Calculated properties

r²SCAN+D3(BJ) run on orthorhombic Ta4TiNb4 (space group Fmmm, #69) finished: cell volume per atom = 18 Å³ per atom
rev-vdW-DF2 run on HfZr2Se3Te3 (space group Cm) finished: cell volume per atom = 28 Å³ per atom
vdW-DF2 run on orthorhombic ordered SrBa0.5Ca1.5NSb (space group Fmmm, #69) finished: cell volume per atom = 28 Å³ per atom
PET-OMAD-S (machine-learned potential) run on tetragonal Sc4Hf4Bi3As (space group I4mm, #107) finished: cell volume per atom = 22 Å³ per atom
r2SCAN run on monoclinic Au6Ag2Zn3 (space group C2/m, #12) finished: cell volume per atom = 17 Å³ per atom
r2SCAN run on monoclinic MnFe3Co10 (space group Pm, #6) (remark: doubtful) finished: cell volume per atom = 11 Å³ per atom
PET-OMat-S (machine-learned potential) run on LaY4Al5 (space group P4/mmm) finished: cell volume per atom = 24 Å³ per atom
PET-OMAD-S (machine-learned potential) run on tetragonal ordered Zr0.8Ti0.2Zn (space group P4/mmm, #123) finished: cell volume per atom = 17 Å³ per atom
SevenNet-l3i5+D3(BJ) (machine-learned potential) run on tetragonal GaP (space group P42/mnm, #136) finished: cell volume per atom = 21 Å³ per atom [experimental value: GaP (F-43m): volume 20.24 Å³/atom (diffraction)]
PBEsol run on In3AlSb4 (space group P3m1) finished: cell volume per atom = 33 Å³ per atom
PBEsol run on rhombohedral ordered Mg0.4Cd0.6Se0.2Te0.8 (space group R3m, #160) finished: cell volume per atom = 33 Å³ per atom
r2SCAN run on tetragonal ordered CsBa0.5Sr0.5TeF (space group P4mm, #99) finished: cell volume per atom = 33 Å³ per atom